DFT results

AlB2N3 (space group #156), under uniaxial strain of -0.5% in the [11-20] direction by HSE06+BSE -> refractive index at 589 nm with excitons 2.259
W2SnS3Se3 (space group #8), (001) in-plane biaxial strain of +0.8% by HSE06+D3(BJ) -> theoretical band gap 0.88 eV
In2IClBr4 (space group P1) by r2SCAN+rVV10 (remark: doubtful: it includes the strain energy of another functional's geometry) -> formation energy -1.20 eV/atom
ordered CsLi2P0.5Sb0.5 (space group #25) by HSE06 -> density 3.265 g/cm³, mean distance to the nearest neighbour 2.794 Å, lattice constant a 4.570 Å, lattice constant b 7.237 Å, lattice constant c 6.862 Å, mean distance from the P site to its 6 nearest neighbours 2.580 Å
HgZn3S2Te2 (space group R3m) by HSE06 -> formation energy -0.59 eV/atom
ZnSnSb2 (space group I-42d) by HISS -> theoretical band gap 0.89 eV [lab value: band gap 0.4 eV]
HfSe2 (space group R-3m), -3% biaxial strain in the (0001) plane by rev-vdW-DF2 -> volume 24.6 Å³/atom
Mg2HgSSe2 (space group #156) by r²SCAN -> formation energy -1.09 eV/atom
Ag2CdSnSeS3 (space group #6) by HSE06 (remark: doubtful: this method may have relaxed the cell to another structure than the given one) -> theoretical band gap 0.38 eV
NbRu7 (space group #187) by HSE06 -> formation energy 0.03 eV/atom
BaAg2S2 (space group #164) by WC -> volume 23.2 Å³/atom [lab value: volume 23.97 Å³/atom (diffraction)]
Ra2SeF2 (space group #139) by HSE06 -> theoretical band gap 3.64 eV
ZrRuNiMg (space group #216) by HSE06 -> density of states within about 0.2 eV of the Fermi level 0.205 states/eV per atom, mean Fermi velocity 4.657 10⁵ m/s, shear modulus (Hill average) 73.25 GPa, Young's modulus (Hill average) 189.0 GPa, elastic constant C11 239.2 GPa, elastic constant C12 105.4 GPa
NaSbSSe (space group R3m) by PBEsol -> elastic Debye temperature 244.2 K
ScGa2N3 (space group #36) by PBEsol -> volume 12.2 Å³/atom
Zn2SnSe2S2 (space group #5) by evGW0@PBEsol -> theoretical band gap 2.54 eV
ordered Cd0.2Zn0.8Se0.8Te0.2 (space group #8) by r²SCAN -> lowest optical phonon at the zone centre (negative if imaginary) 46.42 cm⁻¹, mean electronic relative permittivity 6.787, long-wavelength refractive index (mean over directions) 2.605
TaRh2Al (space group #123) by HSE06 -> density of states within about 0.2 eV of the Fermi level 0.384 states/eV per atom, mean Fermi velocity 7.548 10⁵ m/s, shear modulus (Hill average) 119.5 GPa, Young's modulus (Hill average) 308.0 GPa, elastic constant C11 421.8 GPa, elastic constant C12 143.4 GPa
Na2AgTlBr2Cl4 (space group #1) by PBEsol -> electron effective mass 0.51 m_e
Na2WO2F4 (space group #12) by r2SCAN+D3(BJ) (remark: doubtful) -> electron effective mass 6.11 m_e
Pb5Si2C (space group P3m1) by HSE06 (remark: doubtful) -> density of states within about 0.2 eV of the Fermi level 0.293 states/eV per atom
zircon-type ScVO4 by G0W0+BSE -> binding energy of the lowest direct exciton 0.768 eV, refractive index at 589 nm with excitons 2.195
Sn3Ge2SiN8 (space group R3m), at 6 GPa by HSE06 -> theoretical smallest direct gap 2.182 eV
Ta5W3N8 (space group #12) by HSE06 -> longitudinal speed of sound in a polycrystal 6.316 km/s, transverse speed of sound in a polycrystal 3.404 km/s, elastic Debye temperature 519.2 K